First-principles data

TiPt3Se8 (titanium platinum selenide) [C2/m], ε_biax = +2.4% in the (100) plane
functional: r²SCAN+D3(BJ)
lattice constant a: 22.16 Å
lattice constant b: 3.776 Å
lattice constant c: 6.495 Å
density: 8.073 g/cm³
mean distance to the nearest neighbour: 2.535 Å
shortest distance from Ti to its first shell of neighbours: 2.584 Å

intermetallic Fe6PtNi5 [P4/mmm], +1.6% [110] uniaxial strain
functional: DFT-PBE
volume: 11.9 Å³ per atom

rhombohedral NbLiO3 [R3c]
functional: PET-OMat-S (machine-learned potential)
elastic constant C44: 46.07 GPa
Poisson's ratio (Hill average): 0.278
longitudinal speed of sound in a polycrystal: 6.342 km/s
transverse speed of sound in a polycrystal: 3.515 km/s
elastic Debye temperature: 523.2 K
lab value: C44 59.73 GPa (296 K, ultrasonic velocities), Poisson's ratio 0.25, longitudinal speed of sound 6570 m/s, transverse speed of sound 3.57 km/s, Debye temperature 503 K (diffraction, niobium-rich crystal, X-ray Debye-Waller factor)

ZrTa5C6 (zirconium tantalum carbide) [P-3m1], ε_biax = -2% in the (0001) plane
functional: DFT-PBE
computed band gap: 0.00 eV

P2TeO8 [Pnnm]
functional: PET-OMat-S (machine-learned potential)
remark: without LO-TO splitting
top optical phonon: 1290 cm⁻¹

VNb2TaO8 (vanadium niobium tantalum oxide) [Pm], shear strain of +2.25% between the [010] and [100] directions
functional: WC
density of states within about 0.4 eV of the Fermi level: 0.477 states/eV per atom
spin polarisation near the Fermi level: 33.55 %
largest spin moment on one atom: 1.764 μB

PbBaZr2O6 [P4/mmm], +2% uniaxial strain along [100], other dimensions held
functional: DFT-PBEsol
computed smallest direct gap: 3.338 eV

CoPt3Ni4Si8 (cobalt platinum nickel silicide) [Cm]
functional: DFT-PBEsol
lattice constant a: 10.52 Å
lattice constant b: 6.829 Å
lattice constant c: 5.764 Å
density: 8.854 g/cm³
mean distance to the nearest neighbour: 2.302 Å
β of the conventional cell: 90.41 °

Co5Ni3SiGe3 [P3m1]
functional: DFT-PBEsol
volume: 11.0 Å³ per atom

LaLuO3 (lanthanum lutetium oxide) [P3m1], +0.8% [0001] uniaxial strain
functional: DFT-PBE
remark: without LO-TO splitting
top optical phonon: 509 cm⁻¹

Mn2TeSe [R-3m], shear strain of +4.5% between the [11-20] and [0001] directions
functional: DFT (LDA)
largest spin moment on one atom: 4.343 μB

AlInAsSb [P3m1], -3% axial strain along [11-20] at fixed cross-section
functional: MACE-MPA-0 (machine-learned potential)
energy relative to the unstrained cell: 6.107 meV/atom
uniaxial stress, positive in tension: -2.258 GPa

3C-SiC
functional: HSE03
computed band gap: 2.03 eV
lab value: band gap 2.4 eV (3C, 300 K)

CsKCl2 (cesium potassium chloride) [R-3m]
functional: DFT-PBEsol
remark: without LO-TO splitting
top optical phonon: 142 cm⁻¹

CdZnO2 (cadmium zinc oxide) [P-4m2], ε_biax = +2.4% in the (001) plane
functional: hybrid DFT (HSE06)
computed smallest direct gap: 1.498 eV

BaCo2Bi2O [P4/mmm], -2.25% biaxial strain in the (001) plane
functional: DFT-PBE
density of states within about 0.2 eV of the Fermi level: 1.083 states/eV per atom
spin polarisation near the Fermi level: -32.22 %
largest spin moment on one atom: 1.318 μB
energy relative to the unstrained cell: 7.315 meV/atom
mean in-plane stress, positive in tension: -2.221 GPa